First-principles data

Task: estimate the DFT-PBEsol result for rhombohedral InAl4As4P in R3m, rhombohedral (remark: doubtful).
Answer: mean electronic dielectric constant ε∞ 10.02, directionally averaged lattice thermal conductivity κL at 300 K 18.25 W/(m K), κph(300 K) perpendicular to the c axis 23.36 W/(m K), c-axis κ_lat at 300 K 8.042 W/(m K), isotropic average of the lattice thermal conductivity tensor at 300 K in the absence of isotopic disorder 18.26 W/(m K) and direction-averaged n(0) 3.165

Q: What does DFT (LDA) give for rhombohedral Li4SrSb2 in R-3m, rhombohedral?
A: The electron effective mass m* is 0.36 m₀.

Q: What does DFT-PBEsol give for trigonal In2Al2PAs3 in P3m1, trigonal ((10-10) biaxial strain, ε = +1.2%)?
A: The E(ε) − E(0) is 2.824 meV/atom and the mean biaxial stress (tension positive) is 1.510 GPa.

Task: estimate the DFT-PBEsol result for orthorhombic FePt3B2 in Fmm2, orthorhombic (keeping the FeNi3B2 lattice).
Answer: calculated Eg 0.0 eV

Q: What does DFT (r2SCAN) give for orthorhombic Ba2Zn2Al in Immm, orthorhombic (remark: without LO-TO splitting)?
A: The highest-frequency Γ mode without LO–TO splitting is 303 1/cm.

Q: What does HISS give for triclinic Cu2GaAlSeS3 in P1, triclinic?
A: The average volume per atom is 19 A^3/atom.

Q: What does DFT-PBEsol give for orthorhombic Ba4AsBr4Cl in Immm, orthorhombic?
A: The static dielectric constant is 11.

Task: estimate the MACE-MPA-0 (machine-learned potential) result for hexagonal Zr4AsC2S in P-6m2, hexagonal (remark: without LO-TO splitting).
Answer: highest-frequency Γ mode without LO–TO splitting 436 1/cm

As measured, Li2O (Fm-3m) has a band gap of 8.0 eV.
Task: estimate the DFT (r2SCAN) result for anticotunnite lithium oxide.
Answer: calculated Eg 6.6 eV

Task: estimate the DFT-PBEsol result for Au2MnGeS4 in I-4 (remark: doubtful: the gap is so narrow that the bands may be inverted).
Answer: electron effective mass m* 0.08 m₀

Task: estimate the r²SCAN+SOC result for rhombohedral Al3B2P3As2 in R3m, rhombohedral (remark: doubtful: it includes the strain energy of another functional's geometry).
Answer: heat of formation -0.3 eV atom⁻¹

Task: estimate the DFT (r2SCAN) result for monoclinic Ba2CaPbS4 in P2/m, monoclinic.
Answer: static dielectric constant 20

Task: estimate the rigid-ion Morse (force field) result for Ba2SrZr3O9 in P3m1 (remark: doubtful).
Answer: elastic constant C44 126.7 GPa, Poisson's ratio νH in the Hill approximation 0.261, speed of sound (longitudinal, polycrystalline) 7.337 km s⁻¹, vt (polycrystal) 4.171 km s⁻¹ and elastic-constant Debye temperature TD 564.3 K

Experiment gives LaScO3 (Pnma) a = 5.791, b = 8.095, c = 5.68 Å (diffraction, on the paper's own axes). Experiment gives unstrained LaScO3 (perovskite, Pnma) a density of 5.786 g/cm³ (from unit-cell volume).
Q: What does DFT (r2SCAN) give for orthorhombic LaScO3 in Pnma (+1.2% uniaxial strain along [010])?
A: The lattice parameter along the a axis is 5.777 Å, the length of lattice vector b is 8.194 Å, the lattice parameter c is 5.659 Å, the volumetric mass density is 5.749 g/cm³, the mean nearest-neighbour distance is 2.159 Å and the minimum distance from Sc to its nearest neighbors is 2.093 Å.

Experimentally, TaPd3 (I4/mmm) has a volume of 15.01 Å³/atom (diffraction).
Task: estimate the SCAN result for D022 TaPd3 in I4/mmm.
Answer: average volume per atom 15 A^3/atom

Q: What does SevenNet-l3i5 (machine-learned potential) give for rhombohedral CdLu2SiO6 in R-3, rhombohedral?
A: The elastic constant C44 is 44.48 GPa, the Poisson's ratio νH in the Hill approximation is 0.315, the speed of sound (longitudinal, polycrystalline) is 5.029 km s⁻¹, the vt (polycrystal) is 2.615 km s⁻¹ and the elastic-constant Debye temperature TD is 381.7 K.